Computed values

We ran DFT (r2SCAN) on MoB3 [C2/m] and found that its atomic volume is 8.5 Å^3/atom.
We ran r²SCAN+D3(BJ) on hafnium triselenide (HfSe3) [No. 11] (-1% (001) biaxial strain) and found that its atomic volume is 23.2 Å^3/atom.
We ran TM on Ti2IrSi2 [No. 71] and found that its atomic volume is 14.6 Å^3/atom.
We ran DFT-LDA on yttrium pyrogermanate (Y2Ge2O7) [No. 12] and found that its atomic volume is 13.4 Å^3/atom. When Y2Ge2O7 (P43212) is measured, the volume is 13.01 Å³/atom (295 K, diffraction).
We ran PBEsol+D3 on InAlGa2P3As [No. 6] and found that its atomic volume is 21.9 Å^3/atom.
We ran hybrid DFT (HSE06) on ZrGa7 [No. 225] and found that its atomic volume is 17.9 Å^3/atom.
We ran DFT (PBEsol) on Pt3Mg [Cmmm] and found that its atomic volume is 15.0 Å^3/atom. When Pt3Mg (P4/mmm) is measured, the volume is 14.00 Å³/atom (diffraction).
We ran DFT (r2SCAN) on Sc2ZrInN [No. 123] and found that its atomic volume is 17.8 Å^3/atom.